{"formula": "BaTe3O7", "sg": "P21/c", "xc": "HSE06 hybrid DFT", "theoretical least direct gap [eV]": 4.56, "density [g/cm³]": 5.63, "energy above competing phases [meV/atom]": 2}
{"formula": "delafossite CuGaO2", "sg": "R-3m, rhombohedral", "xc": "HSE06 hybrid DFT", "theoretical least direct gap [eV]": 3.88, "experiment": "CuGaO2 (Pna21): optical gap = 1.47 eV (at an unstated temperature, by diffuse reflectance, on a powder)"}
{"formula": "tetragonal MgMnTe2", "sg": "P-4m2, tetragonal", "xc": "HSE06 hybrid DFT", "theoretical least direct gap [eV]": 3.26}
{"formula": "trigonal Ba2La3Ti3NbO15", "sg": "P3c1, trigonal", "xc": "HSE06 hybrid DFT", "theoretical least direct gap [eV]": 4.34}